Calculated properties

Compound  Symmetry  System  Theory  Remark  Theoretical Eg (direct) [eV]  experiment
trigonal Ga₃PAs₂  P3m1, #156  P3m1 atomic arrangement with 17% mixed pairs  HSE06@PBE  -  1.244  -
trigonal YAlO₃  P3m1, #156  -  PBE0  -  5.689  -
trigonal K₂TeO₃  P3̄, #147  biaxial ε∥ = -4.5%, (0001) plane  HSE06@PBE  -  4.903  -
Ge3Si11  Imm2  -  optB88-vdW  -  0.554  -
tetragonal ordered In₀.₅Al₀.₅P  P4̄m2, #115  -  GW (G0W0 from PBE)  -  2.027  In0.5Al0.5P (zincblende random alloy, F-43m): smallest direct gap = 2.6 eV (film, low-temperature optical absorption)
monoclinic ZrSiO₄  P2₁/c, #14  -  DFT-r2SCAN  -  3.233  -
monoclinic Au₂P₃  C2/m, #12  +3% uniaxial strain parallel to [001]  DFT-HSE06  doubtful: the gap is so narrow that the bands may be crossed or inverted  0.574  -
YLuSc2O6  I-42m  on the lattice of YLuAl2O6  DFT-PBE  -  3.265  -